UV2O8 (Pnma): calculated and measured properties

Volume: calculated: r²SCAN+rVV10 14.66 Å³/atom; r2SCAN 16.76 Å³/atom | measured: 15.90 Å³/atom (diffraction)
Density: calculated: r²SCAN+rVV10 4.82 g/cm³; r2SCAN 4.21 g/cm³ | measured: 4.43 g/cm³ (orthorhombic, experimental density)